Calculated properties

Q: What does GGA-PBEsol give for SiSn in No. 156?
A: The average volume per atom is 26.9 Å3/atom.

Task: estimate the SevenNet-0 (machine-learned potential) result for RuCo$_{3}$ in No. 187.
Answer: average volume per atom 11.9 Å3/atom

Task: estimate the GGA-PBEsol result for Zn$_{3}$SeTe$_{2}$ in No. 119.
Answer: frequency of the lowest Γ-point optical mode (negative values denote imaginary frequencies) 53.98 cm⁻¹

Task: estimate the GGA-PBEsol result for Mn$_{2}$IrCo in No. 12 (+1% (001) biaxial strain) (remark: not the ground state).
Answer: average DOS within approximately ±0.2 eV of the Fermi level 1.494 states/eV per atom, mean magnitude of the group velocity on the Fermi surface 2.760 10⁵ m/s, spin polarization near E$_{F}$ -5.71 %, largest atomic spin magnetic moment 0.482 μ_B, E$_{strain}$ 3.856 meV per atom and mean biaxial stress (tension positive) 5.348 GPa

Task: estimate the r²SCAN+rVV10 result for La$_{2}$Co$_{3}$ in No. 64 (uniaxially strained by +0.8% along [001]).
Answer: total magnetic moment per atom 0.49 μB per atom

Task: estimate the WC result for alpha-cobalt in No. 194.
Answer: total magnetic moment per atom 1.57 μB per atom
In experiments on Co (P63/mmc), the saturation moment per atom is 1.7 μB (0 K).

Task: estimate the GGA-PBEsol result for TiTa2NbCo8 in P3m1.
Answer: E$_{f}$ -0.26 eV atom⁻¹

Task: estimate the GGA-PBE result for TaNbC$_{2}$ in No. 8 (lattice parameters set to TaNbN$_{2}$ values).
Answer: average DOS within approximately ±0.2 eV of the Fermi level 0.749 states/eV per atom

Q: What does r²SCAN give for HfCoNiSi$_{2}$ in No. 119 (remark: doubtful: it includes the strain energy of another functional's geometry)?
A: The E$_{f}$ is -0.73 eV atom⁻¹.

Task: estimate the GGA-PBEsol result for Pd$_{3}$Pt$_{3}$Si$_{2}$ in No. 47.
Answer: average DOS within approximately ±0.2 eV of the Fermi level 0.316 states/eV per atom

Q: What does Tersoff (force field) give for GeSi$_{2}$ in No. 8 (P = 6 GPa)?
A: The average volume per atom is 19.7 Å3/atom.

Q: What does TPSS give for Heusler Co$_{2}$MnGa (P = 12 GPa)?
A: The total magnetic moment per atom is 1.01 μB per atom.
When Co2MnGa (Fm-3m) at ambient pressure is measured, the saturation moment per atom is 1.018 μB (single crystal, 5 K, SQUID magnetometry).

Q: What does HSE06@PBE give for quartz (silica) in No. 154 (+1% (0001) biaxial strain)?
A: The calculated minimum direct energy gap is 7.944 eV.
Experiment gives unstrained SiO2 (P42/mnm) an optical gap of 8.75 eV (single crystal, 290 K, optical absorption threshold).

Task: estimate the LDA result for Ag4InBi in P-6m2 (remark: doubtful: it includes the strain energy of another functional's geometry).
Answer: E$_{f}$ 0.14 eV atom⁻¹

Task: estimate the GGA-PBE result for MgO in Fm-3m (+1.5% uniaxial strain along [110], other dimensions held).
Answer: directional harmonic mean hole mass ⟨1/m$_{h}$*⟩⁻¹ 0.845 m_e, E$_{strain}$ 1.952 meV per atom and uniaxial stress (+ tensile, − compressive) 4.658 GPa

Task: estimate the LDA result for cesium bismuthide in No. 225 (P = 2 GPa) (remark: doubtful).
Answer: average high-frequency dielectric constant 9.749 and zero-frequency electronic refractive index (directional average) 3.122

Q: What does MACE-MPA-0 (machine-learned potential) give for Li2AgSn in F-43m (remark: without LO-TO splitting)?
A: The maximum zone-center phonon frequency (no LO-TO splitting) is 321 cm⁻¹.

Task: estimate the GGA-PBEsol result for KPt2S3 in R-3m.
Answer: calculated minimum direct energy gap 1.199 eV

Q: What does LDA give for HgMnSSe in No. 8 (+4.5% biaxial strain in (001), no Poisson relaxation)?
A: The largest atomic spin magnetic moment is 4.067 μ_B.

Task: estimate the GGA-PBEsol result for O2SSeSr2 in No. 6 (remark: doubtful: the cells may differ in a second way, such as a distortion that only some of them made, so their differences needn't come from the stated change).
Answer: calculated energy band gap 1.17 eV

Task: estimate the PW91 result for Y$_{2}$ScNbO$_{7}$ in No. 8 (+2.4% (010) biaxial strain).
Answer: calculated energy band gap 4.10 eV

Q: What does GGA-PBE give for Zn$_{2}$SeTe in No. 156 (uniaxially strained by +1% along [0001])?
A: The average volume per atom is 26.7 Å3/atom.

Q: What does r²SCAN give for HgZnSTe in No. 156?
A: The unit cell dimension a is 4.194 Å, the lattice constant c is 7.118 Å, the density ρ is 6.519 g/cm³ and the ⟨d$_{NN}$⟩ is 2.539 Å.

Task: estimate the GGA-PBEsol result for HfTiCN in No. 160.
Answer: average DOS within approximately ±0.2 eV of the Fermi level 0.286 states/eV per atom

Task: estimate the GFN1-xTB (tight binding) result for Ge$_{2}$SiC in No. 156.
Answer: average volume per atom 18.2 Å3/atom

Task: estimate the GGA-PBE result for VCoAg in No. 44 (+1.5% (001) biaxial strain) (remark: doubtful).
Answer: average DOS within approximately ±0.2 eV of the Fermi level 0.940 states/eV per atom, mean magnitude of the group velocity on the Fermi surface 1.878 10⁵ m/s, E$_{strain}$ 3.805 meV per atom and mean biaxial stress (tension positive) 3.214 GPa

Task: estimate the GGA-PBE result for LiPtCdGa in No. 216.
Answer: frequency of the lowest Γ-point optical mode (negative values denote imaginary frequencies) 112.3 cm⁻¹

Q: What does PET-OMat-S (machine-learned potential) give for MgCoO$_{2}$ in No. 156 (remark: not the ground state; without LO-TO splitting)?
A: The maximum zone-center phonon frequency (no LO-TO splitting) is 511 cm⁻¹.

Q: What does SCAN give for CsCl-type RhMg in No. 221?
A: The mean magnitude of the group velocity on the Fermi surface is 7.272 10⁵ m/s.

Q: What does GGA-PBEsol give for berlinite (aluminum phosphate) in No. 152 (-1.6% (0001) biaxial strain)?
A: The E$_{strain}$ is 1.924 meV per atom and the mean biaxial stress (tension positive) is -1.066 GPa.

Task: estimate the GGA-PBEsol result for Ti3VAl2C2 in P3m1 (-1% biaxial strain in the (0001) plane).
Answer: average volume per atom 12.9 Å3/atom

Q: What does GGA-PBEsol give for wurtzite gallium arsenide?
A: The Voigt–Reuss–Hill shear modulus is 42.77 GPa, the modulus of elasticity (Hill average) is 106.5 GPa, the relative energy vs. the sphalerite-type polymorph is 11.90 meV per atom, the VRH Poisson's ratio is 0.245 and the empirical Vickers hardness estimate is 6.458 GPa.
As measured, GaAs (F-43m) has a Young's modulus of 117 GPa and a nanoindentation hardness of 8.4 GPa. As measured, GaAs (phase not stated) has a shear modulus of 46.6 GPa (isotropic average). As measured, GaAs (sphalerite, F-43m) has a Poisson's ratio of 0.29.